Computed values

Compound  Space group  Case  Method  Remark  Result  observed
BaMg2N2  P-3m1  -  PBEsol on HSE06 bands with spin–orbit coupling  -  direction-averaged μe at room temperature 44.95 cm²/(V s); μe,ab (300 K) 53.55 cm²/(V s); μn (∥ c, T = 300 K) 27.76 cm²/(V s)  -
B2AsSb  R3m  -  PBEsol on HSE06 bands with spin–orbit coupling  -  direction-averaged μe at room temperature 709.3 cm²/(V s); μe,ab (300 K) 709.5 cm²/(V s); μn (∥ c, T = 300 K) 709.0 cm²/(V s); average in-plane electron mobility at room temperature (strain plane) 709.5 cm²/(V s); electron mobility μ⊥ (perpendicular to the strained plane, T = 300 K) 709.0 cm²/(V s); 300 K ab-plane hole mobility μh 4672 cm²/(V s)  -
BeTe  F-43m  +0.5% biaxial strain in the (111) plane  PBEsol on HSE06 bands with spin–orbit coupling  -  direction-averaged μe at room temperature 358.3 cm²/(V s); average in-plane electron mobility at room temperature (strain plane) 365.8 cm²/(V s); electron mobility μ⊥ (perpendicular to the strained plane, T = 300 K) 343.5 cm²/(V s); direction-averaged hole drift mobility at room temperature 509.9 cm²/(V s); mean mobility of holes parallel to the strained plane at room temperature 403.6 cm²/(V s); μh,⊥ (⊥ to strained plane, T = 300 K) 722.5 cm²/(V s)  unstrained BeTe (zincblende, F-43m): hole mobility 20 cm²/(V s) (298 K)
P  Amm2  +2% biaxial strain in the (001) plane  PBEsol on HSE06 bands with spin–orbit coupling  -  direction-averaged μe at room temperature 128.7 cm²/(V s); average in-plane electron mobility at room temperature (strain plane) 138.2 cm²/(V s); electron mobility μ⊥ (perpendicular to the strained plane, T = 300 K) 109.6 cm²/(V s); direction-averaged hole drift mobility at room temperature 48.72 cm²/(V s); mean mobility of holes parallel to the strained plane at room temperature 56.54 cm²/(V s); μh,⊥ (⊥ to strained plane, T = 300 K) 33.08 cm²/(V s)  unstrained P (Cmce): electron mobility 220 cm²/(V s) (polycrystal, 295 K, Hall mobility, Hall effect); unstrained P (black, Cmce): hole mobility 400 cm²/(V s) (polycrystal, 300 K, Hall mobility)
SrCa2S3  P-3m1  -  PBEsol on HSE06 bands with spin–orbit coupling  -  direction-averaged μe at room temperature 65.21 cm²/(V s); μe,ab (300 K) 65.25 cm²/(V s); μn (∥ c, T = 300 K) 65.11 cm²/(V s)  -
bulk Janus 3R-MoSSe  -  -  PBEsol on HSE06 bands with spin–orbit coupling  -  direction-averaged μe at room temperature 117.0 cm²/(V s); μe,ab (300 K) 118.8 cm²/(V s); μn (∥ c, T = 300 K) 113.4 cm²/(V s); average in-plane electron mobility at room temperature (strain plane) 118.8 cm²/(V s); electron mobility μ⊥ (perpendicular to the strained plane, T = 300 K) 113.4 cm²/(V s); direction-averaged hole drift mobility at room temperature 206.2 cm²/(V s)  -
InAl2P3  I-4m2  -  PBEsol on HSE06 bands with spin–orbit coupling  -  direction-averaged μe at room temperature 386.8 cm²/(V s); μe,ab (300 K) 332.5 cm²/(V s); μn (∥ c, T = 300 K) 495.3 cm²/(V s); average in-plane electron mobility at room temperature (strain plane) 332.5 cm²/(V s); electron mobility μ⊥ (perpendicular to the strained plane, T = 300 K) 495.3 cm²/(V s); direction-averaged hole drift mobility at room temperature 174.2 cm²/(V s)  -
YInO2S  P4mm  -  PBEsol on HSE06 bands with spin–orbit coupling  -  direction-averaged μe at room temperature 156.8 cm²/(V s); μe,ab (300 K) 123.8 cm²/(V s); μn (∥ c, T = 300 K) 222.7 cm²/(V s)  -
ZnGa2SnN4  I-4  -  PBEsol on HSE06 bands with spin–orbit coupling  -  direction-averaged μe at room temperature 1749 cm²/(V s); μe,ab (300 K) 1759 cm²/(V s); μn (∥ c, T = 300 K) 1730 cm²/(V s); direction-averaged hole drift mobility at room temperature 70.55 cm²/(V s); 300 K ab-plane hole mobility μh 69.74 cm²/(V s); hole drift mobility μp (∥ c, T = 300 K) 72.18 cm²/(V s)  -
AlBNP  P3m1  +0.75% biaxial strain in the (0001) plane  PBEsol on HSE06 bands with spin–orbit coupling  -  direction-averaged μe at room temperature 524.6 cm²/(V s); average in-plane electron mobility at room temperature (strain plane) 459.4 cm²/(V s); electron mobility μ⊥ (perpendicular to the strained plane, T = 300 K) 654.9 cm²/(V s); direction-averaged hole drift mobility at room temperature 183.3 cm²/(V s); mean mobility of holes parallel to the strained plane at room temperature 250.9 cm²/(V s); μh,⊥ (⊥ to strained plane, T = 300 K) 48.05 cm²/(V s)  -
ordered MgS0.5Te0.5  R3m  -  PBEsol on HSE06 bands with spin–orbit coupling  -  direction-averaged μe at room temperature 249.0 cm²/(V s); μe,ab (300 K) 236.9 cm²/(V s); μn (∥ c, T = 300 K) 273.2 cm²/(V s); direction-averaged hole drift mobility at room temperature 40.83 cm²/(V s); 300 K ab-plane hole mobility μh 60.50 cm²/(V s)  -
zinc blende Si0.5Ge0.5  -  -  PBEsol on HSE06 bands with spin–orbit coupling  -  direction-averaged μe at room temperature 937.7 cm²/(V s); average in-plane electron mobility at room temperature (strain plane) 937.7 cm²/(V s); electron mobility μ⊥ (perpendicular to the strained plane, T = 300 K) 937.7 cm²/(V s); direction-averaged hole drift mobility at room temperature 1426 cm²/(V s); mean mobility of holes parallel to the strained plane at room temperature 1426 cm²/(V s); μh,⊥ (⊥ to strained plane, T = 300 K) 1426 cm²/(V s)  -
TiPtSi  F-43m  -  PBEsol on HSE06 bands with spin–orbit coupling  -  direction-averaged μe at room temperature 236.0 cm²/(V s); average in-plane electron mobility at room temperature (strain plane) 236.0 cm²/(V s); electron mobility μ⊥ (perpendicular to the strained plane, T = 300 K) 236.0 cm²/(V s); direction-averaged hole drift mobility at room temperature 64.51 cm²/(V s); mean mobility of holes parallel to the strained plane at room temperature 64.51 cm²/(V s); μh,⊥ (⊥ to strained plane, T = 300 K) 64.51 cm²/(V s)  -
BP  R-3m  -  PBEsol on HSE06 bands with spin–orbit coupling  -  direction-averaged μe at room temperature 520.3 cm²/(V s); μe,ab (300 K) 432.7 cm²/(V s); μn (∥ c, T = 300 K) 695.5 cm²/(V s)  BP (F-43m): electron mobility 120 cm²/(V s) (300 K, drift mobility, purest material)
Ge2Si  P-3m1  +1.5% biaxial strain in the (0001) plane  PBEsol on HSE06 bands with spin–orbit coupling  doubtful  direction-averaged μe at room temperature 2898 cm²/(V s); average in-plane electron mobility at room temperature (strain plane) 4226 cm²/(V s); direction-averaged hole drift mobility at room temperature 2060 cm²/(V s); mean mobility of holes parallel to the strained plane at room temperature 1168 cm²/(V s); μh,⊥ (⊥ to strained plane, T = 300 K) 3843 cm²/(V s)  -
ordered ZnS0.5Se0.5  R3m  -1% biaxial strain in the (0001) plane  PBEsol on HSE06 bands with spin–orbit coupling  -  direction-averaged μe at room temperature 531.7 cm²/(V s); average in-plane electron mobility at room temperature (strain plane) 526.7 cm²/(V s); electron mobility μ⊥ (perpendicular to the strained plane, T = 300 K) 541.7 cm²/(V s); direction-averaged hole drift mobility at room temperature 90.27 cm²/(V s); mean mobility of holes parallel to the strained plane at room temperature 121.4 cm²/(V s); μh,⊥ (⊥ to strained plane, T = 300 K) 28.00 cm²/(V s)  -
Si5C3  I-42m  -  PBEsol on HSE06 bands with spin–orbit coupling  doubtful: the k-mesh, or the interpolation on it, may be too coarse  direction-averaged μe at room temperature 2725 cm²/(V s); μe,ab (300 K) 3314 cm²/(V s); μn (∥ c, T = 300 K) 1546 cm²/(V s); direction-averaged hole drift mobility at room temperature 233.6 cm²/(V s); 300 K ab-plane hole mobility μh 259.4 cm²/(V s); hole drift mobility μp (∥ c, T = 300 K) 182.0 cm²/(V s)  -
ordered In0.75Ga0.25N  I-42m  +2% biaxial strain in the (001) plane  PBEsol on HSE06 bands with spin–orbit coupling  -  direction-averaged μe at room temperature 3984 cm²/(V s); average in-plane electron mobility at room temperature (strain plane) 3952 cm²/(V s); electron mobility μ⊥ (perpendicular to the strained plane, T = 300 K) 4047 cm²/(V s); direction-averaged hole drift mobility at room temperature 82.82 cm²/(V s); mean mobility of holes parallel to the strained plane at room temperature 66.00 cm²/(V s); μh,⊥ (⊥ to strained plane, T = 300 K) 116.4 cm²/(V s)  -
MgHfN2  I41/amd  +1.2% uniaxial strain along [100]  PBEsol on HSE06 bands with spin–orbit coupling  -  direction-averaged μe at room temperature 434.2 cm²/(V s); μe along the stress axis at room temperature 554.9 cm²/(V s); mean electron mobility transverse to the applied stress at room temperature 373.9 cm²/(V s)  -
ZrPtGe  F-43m  -  PBEsol on HSE06 bands with spin–orbit coupling  -  direction-averaged μe at room temperature 65.28 cm²/(V s); average in-plane electron mobility at room temperature (strain plane) 65.28 cm²/(V s); electron mobility μ⊥ (perpendicular to the strained plane, T = 300 K) 65.28 cm²/(V s); direction-averaged hole drift mobility at room temperature 180.1 cm²/(V s); mean mobility of holes parallel to the strained plane at room temperature 180.1 cm²/(V s); μh,⊥ (⊥ to strained plane, T = 300 K) 180.1 cm²/(V s)  -
ordered CdS0.5Se0.5  P-4m2  +1.5% biaxial strain in the (110) plane  PBEsol on HSE06 bands with spin–orbit coupling  -  direction-averaged μe at room temperature 536.7 cm²/(V s); average in-plane electron mobility at room temperature (strain plane) 536.2 cm²/(V s); electron mobility μ⊥ (perpendicular to the strained plane, T = 300 K) 537.6 cm²/(V s); direction-averaged hole drift mobility at room temperature 50.00 cm²/(V s); mean mobility of holes parallel to the strained plane at room temperature 40.67 cm²/(V s); μh,⊥ (⊥ to strained plane, T = 300 K) 68.67 cm²/(V s)  -
MgZnO2  R-3m  -  PBEsol on HSE06 bands with spin–orbit coupling  -  direction-averaged μe at room temperature 219.7 cm²/(V s); μe,ab (300 K) 219.6 cm²/(V s); μn (∥ c, T = 300 K) 219.9 cm²/(V s); μe along the stress axis at room temperature 219.9 cm²/(V s); mean electron mobility transverse to the applied stress at room temperature 219.6 cm²/(V s)  -
ScAgTe2  R3m  -  PBEsol on HSE06 bands with spin–orbit coupling  -  direction-averaged μe at room temperature 57.97 cm²/(V s); μe,ab (300 K) 60.81 cm²/(V s); μn (∥ c, T = 300 K) 52.29 cm²/(V s); direction-averaged hole drift mobility at room temperature 313.7 cm²/(V s); 300 K ab-plane hole mobility μh 365.4 cm²/(V s); hole drift mobility μp (∥ c, T = 300 K) 210.4 cm²/(V s)  -
KScSeTe  R3m  -  PBEsol on HSE06 bands with spin–orbit coupling  -  direction-averaged μe at room temperature 26.95 cm²/(V s); μe,ab (300 K) 31.34 cm²/(V s); μn (∥ c, T = 300 K) 18.18 cm²/(V s); direction-averaged hole drift mobility at room temperature 63.06 cm²/(V s); 300 K ab-plane hole mobility μh 88.64 cm²/(V s); hole drift mobility μp (∥ c, T = 300 K) 11.91 cm²/(V s)  -